HfTl2Ga [#69] by HSE -> V/N 21.6 Å3/atom
CaZrP [#129], (100) surface plane, 10.2 Å film by HSE -> DOS within ~0.2 eV of EF 0.458 states/eV per atom
Fe2Ir [C2/m], (001) surface, 17.5 Å film by r²SCAN -> DOS within ~0.2 eV of EF 0.696 states/eV per atom, spin polarization around the Fermi energy -31.53 %, largest on-site spin moment 3.238 μ_B
Ca2CoNiO2 [#121] by optB88-vdW (remark: doubtful: it includes the strain energy of another functional's geometry) -> CaNiO–CaCoO mixing energy (P42/mmc endmembers as reference) 21.26 meV per atom
Sr4PdAu7Sn2Ge6 [I-42m] by SG4 -> DOS within ~0.4 eV of EF 0.431 states/eV per atom
Co3Zn [#166], (10-10) surface plane, 5.1 Å film by HSEsol -> E_vac − EF 4.40 eV
NaCaCrH6 [#216] by GGA-PBEsol -> lattice parameter a 7.168 Å
ErPt [#62] by HSE -> DOS within ~0.2 eV of EF 0.473 states/eV per atom, spin polarization around the Fermi energy 6.43 %, largest on-site spin moment 3.038 μ_B [lab value: ordered moment = 8.1 μB (polycrystal, for Er, 4.2 K, neutron diffraction)]
Cd5SSe4 [I-4m2], (100) surface, 8.5 Å film by SCAN+rVV10 -> computed minimum direct band gap 1.699 eV
MgAg2SiS4 [I-42m], Bi substituting for Si, 1 in 4 by HSE (remark: doubtful: it includes the strain energy of another functional's geometry) -> substitution energy E_sub 3.01 eV
Ba3NiO4 [#167], Lu-on-Ba substitution (Lu_Ba), 1 in 12 by vdW-DF2 -> net spin magnetic moment per cell 7 μ_B, largest on-site spin moment 1.250 μ_B
orthorhombic La2CuO4, P-on-O substitution (P_O) (6-fold site), 1 in 16 by SevenNet-0 (machine-learned potential) -> substitution energy E_sub 3.74 eV